According to r²SCAN, GeO<sub>4</sub>Ru [No. 65] has a formation energy of -1.45 eV/atom. According to r²SCAN, the (100) face of Ir<sub>2</sub>PRu<sub>2</sub>Si<sub>3</sub> [No. 14] has a work function of 5.30 eV. At the r²SCAN, against HSE06's band edges level, a hydrogen interstitial defect in AlBeCuTe<sub>4</sub>Zn [No. 82] shows a defect's donor level, below the conduction-band bottom of 1.86 eV, a defect's acceptor level, above the valence-band top of 0.74 eV, a defect's deepest level, from the nearer band edge of 0.74 eV and a formation energy of interstitial H⁺ at the valence-band top of 1.26 eV. According to r²SCAN, KN<sub>16</sub>O<sub>8</sub>Ti<sub>20</sub> [No. 164] has a bulk modulus of 104 GPa. At the r²SCAN level, RuOF2 [Cc] shows a shear modulus of 48 GPa and a Young's modulus of 115 GPa. At the r²SCAN+rVV10 level, Ba<sub>7</sub>F<sub>8</sub>S<sub>3</sub> [No. 166] shows a computed band gap of 3.67 eV. According to r²SCAN, F<sub>9</sub>NaSn<sub>2</sub> [No. 165] has a volume of 14.5 Å³/atom. According to r²SCAN, BaCs<sub>2</sub>Hf<sub>2</sub>O<sub>6</sub> [No. 139] has a shear modulus of 32 GPa and a Young's modulus of 82 GPa. At the r²SCAN+U (on a learned potential's structures, which DFT didn't relax again where its forces were small, with any size correction from that potential's own relaxations) level, Ni3V2O8 [P4332] (ion: Cu, by: interstitial, directions: 1) shows a migration barrier for interstitial Cu along the easiest path of 2.83 eV. At the HSE level, Ba2DySbO6 [Fm-3m] (remark: 4f levels left out) shows a computed least direct gap of 5.64 eV and a computed band gap with spin-orbit coupling of 5.63 eV. Experiment gives it a band gap of 4.52 eV (UV-Vis reflectance). At the r²SCAN+U level, tungstic oxide [No. 14] shows an energy above competing phases of 44 meV/atom. At the r²SCAN+U level, Ti5O6 [Cc] shows a formation energy of -2.82 eV/atom. At the r²SCAN+rVV10 level, Bi<sub>2</sub>Cs<sub>2</sub>InLi [No. 115] shows a density of 5.97 g/cm³, an energy above competing phases of 8 meV/atom, a cohesive energy of 2.39 eV/atom and a states at Fermi level of 0.04 per eV per atom. According to the study of a defect in HSE06 (with r²SCAN's lattice and size correction), a rubidium-on-strontium substitution in Cu<sub>2</sub>O<sub>2</sub>Sr [No. 141] has a defect's acceptor level by HSE06, above the valence-band top of 0.60 eV and a defect's deepest level by HSE06, from the nearer band edge of 0.60 eV. At the r²SCAN level, ordered GaSb<sub>0.125</sub>As<sub>0.875</sub> [No. 111] shows a formation energy of -0.41 eV/atom. According to r²SCANh, Ag<sub>15</sub>Ir<sub>15</sub>Pd<sub>2</sub>S<sub>32</sub> [No. 6] has a computed band gap with spin-orbit coupling of 0.71 eV, a density of 7.65 g/cm³ and an energy above competing phases of 24 meV/atom.